Crystal, Symmetry, Case, Method, Remark, Highest optical phonon frequency at Γ [1/cm], experiment
MoSSe, Cm, "+2.25% biaxial strain in the (100) plane, other dimensions held", HSE06+D3(BJ), without LO-TO splitting, 455, "MoSSe (P3m1): highest zone-centre phonon = 442 cm⁻¹ (film, 1 layer, 10 K, Raman)"